Calculated properties

formula	space group	experiment	method	result
lithiowodginite (Ta3LiO8)	-	-	HSE06	calculated smallest direct gap 5.08 eV
NaGe2N3	Imm2	-	HSE06	calculated smallest direct gap 2.73 eV
KLiO	P4/nmm	-	HSE06	calculated smallest direct gap 4.88 eV
rock-salt ZnO	Fm-3m	density = 6.91 g/cm³ (rock salt); ZnO (P63mc): band gap = 3.2 eV (300 K)	PBE0	calculated smallest direct gap 4.62 eV; mass density 6.93 g cm⁻³
orthorhombic Zn2BaAs2	-	-	HSE06	calculated smallest direct gap 0.73 eV
YBiO3	R-3	YBiO3 (defective fluorite-type cubic, Fm-3m): smallest direct gap = 3.6 eV (film, spectroscopic ellipsometry and optical transmission)	HSE06	calculated smallest direct gap 4.00 eV
trigonal YCs3As2O6	P-3m1	-	HSE06	calculated smallest direct gap 4.36 eV
tetragonal Ce2N2Te	I4/mmm	-	HSE06	calculated smallest direct gap 1.50 eV
Rb2HgF4	I4/mmm	-	HSE06	calculated smallest direct gap 5.17 eV
orthorhombic Zn3Tl2S4	C222	-	HSE06	calculated smallest direct gap 2.44 eV; mass density 5.78 g cm⁻³; energy above the lowest-energy combination of other phases 113 meV atom⁻¹
Hf2N2Po	Immm	-	HSE06	calculated smallest direct gap 1.04 eV
tetragonal CdCl2	P4/nmm	CdCl2 (R-3m): band gap = 6.4 eV (single crystal, near-normal-incidence reflectance), density = 4.05 g/cm³ (298 K)	HSE06+D3	calculated smallest direct gap 3.45 eV; mass density 4.46 g cm⁻³; energy above the lowest-energy combination of other phases 146 meV atom⁻¹